DFT results

Task: estimate the MN12-SX result for Ba₄Sb₂S (I4/mmm).
Answer: calculated band gap 1.12 eV

As measured, Na3AlF6 (P21/c) at ambient pressure has a volume of 11.72 Å³/atom (diffraction).
Task: estimate the r2SCAN result for Na3AlF6 (I4/mmm) (at 10 GPa).
Answer: volume 12.1 Å³/atom

Task: estimate the PBEsol result for MnAg₂Cl₄ (I4̄).
Answer: net magnetic moment 0.71 μB/atom

Q: What does EAM (force field) give for Ag₆Ni (I4/mmm)?
A: The bulk modulus is 108 GPa.